DFT results

Task: estimate the PBE+U result for Cr6BiSbO12 (F-43m, cubic).
Answer: ΔEf -1.9 eV per atom

Q: What does DFT-PBE give for c-BAs ((001)-plane biaxial strain: -0.8%) (remark: without LO-TO splitting)?
A: The maximum zone-center phonon frequency (no LO-TO splitting) is 688 1/cm.
Measurements on unstrained BAs (zinc blende, F-43m) find a highest zone-centre phonon of 698 cm⁻¹ (single crystal, 294 K, Raman spectroscopy).

Q: What does optB88-vdW give for AuCs (Pm-3m, cubic)?
A: The computed minimum direct band gap is 1.636 eV.

Q: What does revPBE give for ZnBeSe2 (P3m1, trigonal) (+3% [0001]/[11-20] shear strain) (remark: doubtful; without LO-TO splitting)?
A: The maximum zone-center phonon frequency (no LO-TO splitting) is 698 1/cm.

Task: estimate the r2SCAN+rVV10 result for W2NbGe3Si3 (I4mm, tetragonal) ((100)-plane biaxial strain: -1%).
Answer: mean density of states in a window of roughly ±0.2 eV centred on EF 0.230 states/eV per atom

Task: estimate the DFT (LDA) result for ZnCdSSe (P3m1, trigonal) (+2.4% axial strain in the [0001] direction).
Answer: average volume per atom 23 Å³ per atom

Q: What does DFT-PBE give for In6PAs4Sb (R3, rhombohedral)?
A: The lattice parameter a is 7.605 Å, the cell length c is 21.64 Å, the crystal density is 5.244 g/cm^3 and the mean nearest-neighbour distance is 2.659 Å.

Q: What does vdW-DF-cx give for Ti (Im-3m)?
A: The average volume per atom is 17 Å³ per atom.
As measured, it has a volume of 17.68 Å³/atom (298 K, diffraction).

Q: What does r2SCAN+rVV10 give for NiPt5Co10 (Pm, monoclinic)?
A: The mean density of states in a window of roughly ±0.4 eV centred on EF is 0.695 states/eV per atom, the spin polarization near EF is -60.84 % and the maximum spin magnetic moment on a single atom is 2.107 Bohr magnetons.

Q: What does DFT (LDA) give for Ti2Ag (I4/mmm)?
A: The mean density of states in a window of roughly ±0.2 eV centred on EF is 0.668 states/eV per atom and the avg. Fermi velocity vF is 3.451 10⁵ m/s.

Task: estimate the rev-vdW-DF2 result for rutile (TiO2) (+3% [001]/[100] shear strain) (remark: doubtful: the cell may not be fully relaxed).
Answer: mh* (harmonic average over directions) 3.074 m_e, total energy per atom referenced to zero strain 3.451 meV/atom and shear stress τ 3.480 GPa
Experiment gives unstrained TiO2 (anatase, I41/amd) a hole mass of 0.8 m_e (298 K).

Q: What does PBE+D3(BJ) give for SnWS4 (P-3m1, trigonal)?
A: The single-crystal elastic constant C11 is 191.4 GPa, the single-crystal elastic constant C12 is 58.06 GPa, the single-crystal elastic constant C13 is 7.95 GPa, the single-crystal elastic constant C33 is 49.59 GPa and the single-crystal elastic constant C44 is -1.65 GPa.

Q: What does DFT-PBE give for TaCoBa2O6 (P4/mmm, tetragonal)?
A: The mean density of states in a window of roughly ±0.2 eV centred on EF is 0.304 states/eV per atom, the spin polarization near EF is -57.93 % and the maximum spin magnetic moment on a single atom is 2.351 Bohr magnetons.

Q: What does DFT-PBEsol give for Ga3P2N (Cmc21) (+1.6% uniaxial strain along [001])?
A: The average volume per atom is 17 Å³ per atom.

Q: What does DFT-r2SCAN give for a 2D sheet of CaH4MgO4 (with the lattice vectors of CaH4CdO4)?
A: The computed minimum direct band gap is 4.163 eV.

Task: estimate the DFT-PBE result for Ga18Ni3V5 (Cm, monoclinic).
Answer: net magnetic moment μ 0.0 μB per atom

Q: What does PET-OMAD-S+D3(BJ) (machine-learned potential) give for GaScY2N4 (P2/m, monoclinic)?
A: The lowest optical-branch frequency at the BZ center (negative for an imaginary mode) is -57.26 1/cm.

Task: estimate the DFT-PBE result for Co5Mn2Ta3B5 (Pmmn, orthorhombic).
Answer: lattice parameter a 3.242 Å, unit cell dimension b 16.48 Å and cell length c 5.724 Å

Task: estimate the PET-OMat-S (machine-learned potential) result for Al4Ni (I4/mmm, tetragonal).
Answer: ΔEf -0.2 eV per atom

Task: estimate the DFT-r2SCAN result for Cr4GaSe8 (F-43m) (on the lattice of Mo4GaSe8).
Answer: mean density of states in a window of roughly ±0.4 eV centred on EF 0.246 states/eV per atom, spin polarization near EF 92.32 % and maximum spin magnetic moment on a single atom 2.735 Bohr magnetons

Task: estimate the MACE-MPA-0 (machine-learned potential) result for MoW3VC4N (Cm, monoclinic) (+0.75% axial strain in the [100] direction).
Answer: total energy per atom referenced to zero strain 0.910 meV/atom and longitudinal stress in uniaxial tension (+) or compression (−) 3.880 GPa

Task: estimate the DFT-PBEsol result for a 2D sheet of Ge2S3Se.
Answer: mean nearest-neighbour distance 2.425 Å, thickness t measured between outermost atomic centres 2.927 Å, lattice parameter a 3.437 Å, unit cell dimension b 5.954 Å and average nearest-neighbor distance at the 6-coordinate Ge site 2.440 Å

Task: estimate the DFT (LDA) result for InZn2LiSe4 (I-42m, tetragonal) (at 0.5 gigapascals).
Answer: mh* (harmonic average over directions) 0.308 m_e

Task: estimate the DFT-PBEsol result for LaLuF6 (P2/m) (+0.8% uniaxial strain along [010]).
Answer: computed minimum direct band gap 6.390 eV